Simulation summary

With r2SCAN+D3(BJ), we obtain for gamma′-GaSe (-1.5% isotropic strain within the (0001) plane) a calculated bandgap of 1.58 eV. In experiments on unstrained GaSe (phase not stated), the band gap is 2.0 eV. Calculations on CsSrH$_2$F [P4/mmm] (+2% isotropic strain within the (001) plane) with MN15 yield a calculated bandgap of 5.15 eV. With PBEsol+DMFT, we obtain for Ti$_2$Ag [I4/mmm] a calculated bandgap of 0.00 eV. Calculations on AgCu$_2$Ti [I$\bar{4}$m2] with DFT (PBEsol) yield a calculated bandgap of 0.00 eV. With HSE06 hybrid DFT, we obtain for TiNbZn2 [P4/mmm] (-2% uniaxial strain along [100]) a calculated bandgap of 0.00 eV. With HSE06+D3(BJ), we obtain for Ti$_3$S$_3$Se$_2$Te [R3] (at a pressure of 2 GPa) a calculated bandgap of 0.00 eV. Calculations on LaCuOS [Cmme] with HSE06 hybrid DFT yield a calculated bandgap of 2.39 eV. Experimentally, LaCuOS (P4/nmm) has a band gap of 3.1 eV. Calculations on Ni$_2$AgSn [P6$_3$/mmc] with DFT (PBEsol) yield a calculated bandgap of 0.00 eV. Calculations on Y$_2$H$_2$SeS$_3$ [Pm] (+0.75% uniaxial strain parallel to [010]) with DD-r2SCANH yield a calculated bandgap of 3.64 eV. With HSE03, we obtain for rock salt MgSe [Fm$\bar{3}$m] (+1.8% shear deformation between [110] and [001]) a calculated bandgap of 2.34 eV. Measurements on unstrained MgSe (zinc blende, F-43m) find a band gap of 4.05 eV (300 K). Calculations on ordered Sr$_{0.5}$Ca$_{0.5}$ [R$\bar{3}$m] with HSE06 hybrid DFT yield a calculated bandgap of 0.00 eV. Calculations on BaHfSb2 [R-3m] with DFT (PBEsol) yield a calculated bandgap of 0.00 eV. Calculations on LaAgMo2O8 [I-4] (at 15 GPa) with r2SCAN+SOC yield a calculated bandgap of 2.17 eV. With DFT (PBEsol), we obtain for AgSn$_2$ [P6$_3$/mmc] (same cell size and shape as AgIn$_2$) a calculated bandgap of 0.00 eV. With PBE0, we obtain for ordered In$_{0.25}$Al$_{0.75}$P$_{0.5}$As$_{0.5}$ [Amm2] (+1.2% uniaxial strain parallel to [100]) a calculated bandgap of 2.58 eV. With HSE06 hybrid DFT, we obtain for ordered In$_{0.4}$Ga$_{0.2}$Al$_{0.4}$N [I$\bar{4}$m2] a calculated bandgap of 2.16 eV. Calculations on chalcopyrite CuAlSe$_2$ with HSE06 hybrid DFT yield a calculated bandgap of 2.29 eV. When it is measured, the band gap is 2.6 eV. Calculations on ZrS$_3$ [P2$_1$/m] (-1% uniaxial strain parallel to [100]) with TASK yield a calculated bandgap of 1.89 eV. Measurements on unstrained ZrS3 (monoclinic, P21/m) find an optical gap of 2.17 eV (single crystal, optical transmission). With HSE06 hybrid DFT, we obtain for Ag2SiS3 [Cc] (at 2 GPa) a calculated bandgap of 2.60 eV. Calculations on Y$_2$Sc$_2$Ge$_2$N [I4/mmm] with BEEF-vdW yield a calculated bandgap of 0.00 eV. Calculations on Al2In2PAsSb2 [Fmm2] with HSE06 hybrid DFT yield a calculated bandgap of 0.87 eV. Calculations on In2S3 [R-3c] (at 4 GPa) with DFT (PBEsol) yield a calculated bandgap of 0.78 eV. In the lab, In2S3 (beta, tetragonal, I41/amd) at ambient pressure shows a band gap of 2.0 eV (single crystal, optical absorption). Calculations on CaLaRhPd [C2] with HSE06 hybrid DFT yield a calculated bandgap of 0.00 eV. Calculations on MgMoBr$_6$ [R$\bar{3}$] with optB88-vdW yield a calculated bandgap of 0.00 eV. With HSE06 hybrid DFT, we obtain for Ga$_3$As$_2$Sb [P3m1] a calculated bandgap of 0.30 eV. With HSE06 hybrid DFT, we obtain for In4Al3P6Bi [Cm] a calculated bandgap of 1.22 eV. Calculations on Ag$_2$HgGeS$_2$Te$_2$ [C2] (-4.5% [010] uniaxial strain, lateral dimensions fixed) with HSE06 hybrid DFT yield a calculated bandgap of 0.94 eV. Calculations on In$_3$BN$_2$P$_2$ [P$\bar{4}$m2] (-0.75% isotropic strain within the (001) plane) with HSE06 hybrid DFT yield a calculated bandgap of 0.00 eV. With HSE06 hybrid DFT, we obtain for Al$_3$PSb$_2$ [Imm2] (+4.5% isotropic strain within the (001) plane) a calculated bandgap of 1.29 eV. Calculations on SnB2TiO6 [R-3] with SOGGA yield a calculated bandgap of 1.82 eV. With TASK, we obtain for MgP [P$\bar{6}$2m] a calculated bandgap of 0.00 eV. With LDA (VWN), we obtain for MoPt$_2$Zn [P4/mmm] (same cell size and shape as MoRh$_2$Zn) a calculated bandgap of 0.00 eV.